Simulation summary

formula & symmetry & functional & mean atomic volume [Å^3/atom] & measured \\
\hline
V & P6/mmm, #191 & r2SCAN & 13.4 & V (Im-3m): volume = 13.83 Å³/atom (298 K, diffraction) \\